{"compound": "gupeiite (Fe3Si)", "method": "PBEsol", "density of states within about 0.2 eV of the Fermi energy [states/eV per atom]": 0.834, "mean Fermi speed [10⁵ m/s]": 2.213, "spin polarization near E_F [%]": 4.72, "largest local magnetic moment (spin contribution) [Bohr magnetons]": 2.462, "expt.": "ordered moment 2.2 μB (for Fe)"}
{"compound": "Ge4SSe2Te", "space_group": "Pm", "system": "+2.25% shear strain between [100] and [010]", "method": "HSE06@PBE", "computed lowest direct band-gap energy E_dir [eV]": 1.086}
{"compound": "WC-type NbN", "space_group": "P-6m2", "method": "r2SCAN", "min. optical phonon freq. at Γ (imag. as negative) [1/cm]": 519.4}
{"compound": "4H-ZnS", "system": "-4.5% biaxial strain in the (0001) plane, other dimensions held", "method": "PET-MAD-S 1.6+D3(BJ) (machine-learned potential)", "strain energy [meV/atom]": 49.86, "avg. in-plane stress (+ = tension) [GPa]": -10.13}
{"compound": "Sc5Y2N7", "space_group": "R-3m", "method": "PET-OMat-S (machine-learned potential)", "B_0 [GPa]": 180}
{"compound": "BaGeO2", "system": "sheet", "method": "PBE", "mean nearest-neighbour distance [Å]": 2.052, "separation of the outermost nuclei along the surface normal [Å]": 2.904, "unit-cell edge length a [Å]": 5.062, "cell length b [Å]": 5.232, "⟨d⟩ from the Ba site to its 3 NNs [Å]": 2.627}
{"compound": "antiperovskite Fe3GaC", "system": "spins ferromagnetic", "method": "r2SCAN", "computed band gap E_g [eV]": 0.00}
{"compound": "PbGeC2", "space_group": "P3m1", "method": "HSE06", "computed lowest direct band-gap energy E_dir [eV]": 0.939}
{"compound": "WS2", "space_group": "P6_3/mmc", "system": "+3% shear strain between [11-20] and [0001]", "method": "GFN1-xTB (tight binding)", "remark": "doubtful", "electron band mass [m₀]": 0.86}
{"compound": "GaSb3STe5", "space_group": "R3m", "method": "PBE+D3(BJ)", "mass per unit volume [g/cm³]": 6.401, "mean nearest-neighbour distance [Å]": 2.902, "unit-cell edge length a [Å]": 4.139, "lattice constant c [Å]": 57.98, "⟨d⟩ from the Ga site to its 6 NNs [Å]": 2.889}
{"compound": "Al6N5P", "space_group": "Cm", "system": "-2% biaxial strain in the (001) plane", "method": "PBE", "unit-cell edge length a [Å]": 11.74, "cell length b [Å]": 3.175, "lattice constant c [Å]": 7.788, "mass per unit volume [g/cm³]": 3.102, "mean nearest-neighbour distance [Å]": 1.929, "shortest P–X distance (X in the first shell) [Å]": 2.179}
{"compound": "WMoS2Se2", "space_group": "P-6m2", "system": "-2.4% biaxial strain in the (0001) plane", "method": "GFN1-xTB (tight binding)", "remark": "doubtful: it relaxed to a cell whose proportions differ from the given one's by over 8%", "strain energy [meV/atom]": 13.08, "avg. in-plane stress (+ = tension) [GPa]": -5.011}
{"compound": "Ga3PAs2", "space_group": "P3m1", "system": "+1.5% biaxial strain in the (0001) plane", "method": "HSE06@PBE", "remark": "doubtful: the k-mesh, or the interpolation on it, may be too coarse", "computed band gap E_g [eV]": 1.03}
{"compound": "cubic perovskite PbGeO3", "method": "PBEsol", "remark": "doubtful", "density of states within about 0.2 eV of the Fermi energy [states/eV per atom]": 0.015}
{"compound": "RuRhNiAl3", "space_group": "P4mm", "method": "SCAN", "remark": "doubtful: it includes the strain energy of another functional's geometry", "ΔE_f [eV/atom]": -0.99}
{"compound": "SrHg2As2", "space_group": "P-3m1", "method": "SevenNet-l3i5 (machine-learned potential)", "V/N [A^3/atom]": 27.1}
{"compound": "TaTe2", "space_group": "Pa-3", "method": "LDA", "density of states within about 0.4 eV of the Fermi energy [states/eV per atom]": 1.181}
{"compound": "fct CoPt", "method": "MACE-MPA-0 (machine-learned potential)", "V/N [A^3/atom]": 13.5, "expt.": "volume 13.34 Å³/atom (diffraction)"}
{"compound": "Fe", "space_group": "Fm-3m", "method": "SCAN", "remark": "doubtful", "density of states within about 0.2 eV of the Fermi energy [states/eV per atom]": 1.545, "mean Fermi speed [10⁵ m/s]": 3.829, "G_Hill [GPa]": 215.6, "VRH Young's modulus [GPa]": 537.0, "C11 [GPa]": 510.4, "C12 [GPa]": 272.2, "expt.": "Fe (bcc, Im-3m): shear modulus 83 GPa; Fe (α, Im-3m): Young's modulus 210 GPa (293 K)"}
{"compound": "Hf2ZrO6", "space_group": "I4/mmm", "system": "at 8 GPa", "method": "r2SCAN", "dilatation ΔV/V [%]": -2.745}
{"compound": "half-Heusler DyPtBi", "method": "PBE", "largest local magnetic moment (spin contribution) [Bohr magnetons]": 4.666}
{"compound": "KScSn2O6", "space_group": "P4/mmm", "method": "PBE", "ΔE_f [eV/atom]": -1.81}
{"compound": "Mg2ZnO3", "space_group": "P-3m1", "system": "-1.2% uniaxial strain along [0001]", "method": "PBE", "V/N [A^3/atom]": 9.7}
{"compound": "GeSiO4", "space_group": "C2", "system": "at 4 GPa", "method": "HSE06@PBE", "computed band gap E_g [eV]": 6.11}
{"compound": "MgFePd", "space_group": "Imma", "method": "PBE", "mass per unit volume [g/cm³]": 6.515, "mean nearest-neighbour distance [Å]": 2.616, "unit-cell edge length a [Å]": 4.773, "cell length b [Å]": 5.469, "lattice constant c [Å]": 7.287, "⟨d⟩ from the Mg site to its 16 NNs [Å]": 3.045}
{"compound": "Ga2PSb", "space_group": "P-4m2", "system": "P-4m2 order with 50% unlike pairs", "method": "r2SCAN", "ΔE_f [eV/atom]": -0.30}
{"compound": "Al4SbPAs2", "space_group": "Pm", "system": "+0.75% uniaxial strain along [001]", "method": "HSE06@PBE", "computed band gap E_g [eV]": 1.20}
{"compound": "Fe2CoPdNi4", "space_group": "Pmmm", "method": "EAM (force field)", "B_0 [GPa]": 154}
{"compound": "Pb2HfNbO6", "space_group": "P4/mmm", "method": "PBE", "density of states within about 0.2 eV of the Fermi energy [states/eV per atom]": 0.385}
{"compound": "O3-NaCoO2", "space_group": "R-3m", "method": "PBEsol", "remark": "doubtful", "average ε_∞": 8.170, "static refractive index n(0) averaged over directions": 2.858}
{"compound": "CoPtGeSi", "space_group": "Pm", "system": "+1.5% biaxial strain in the (001) plane, other dimensions held", "method": "PBE", "density of states within about 0.2 eV of the Fermi energy [states/eV per atom]": 0.247, "strain energy [meV/atom]": 7.436, "avg. in-plane stress (+ = tension) [GPa]": 5.442}
{"compound": "NaAlSi2O6 jadeite", "system": "+1.5% biaxial strain in the (001) plane", "method": "r2SCAN", "electron band mass [m₀]": 0.44}